Simulation summary

Formula & Symmetry & System & experimental value & Method & Calculated bandgap energy [eV] \\
\hline
Ge8SSe7 & Pm & -2.4% uniaxial strain along [010] & - & HSE06@PBE & 1.2 \\
Al₂Ga₃InAs₆ & Cm, monoclinic & - & - & HSE06@PBE & 1.2 \\
W2Mo2S3Te5 & Pm & - & - & HSE06@PBE & 1.1 \\
Mo2S3Se & P3m1 & - & Mo2S3Se (alloy, P63/mmc): optical gap 1.79 eV (1 layer, photoluminescence) & HSE06@PBE & 1.2 \\
La2RuAlO6 & P4/mmm & - & - & SCAN & 0.0 \\
HgCdMgTe₃ & P3m1, trigonal & - & - & HSE06@PBE & 1.1 \\
Cs₂CO₃ & P6₃/mcm, hexagonal & - & - & HSE06@PBE & 5.1 \\
SnGeSi₂O₈ & C2, monoclinic & +1.5% isotropic strain within the (001) plane & - & DFT (PBEsol) & 3.3 \\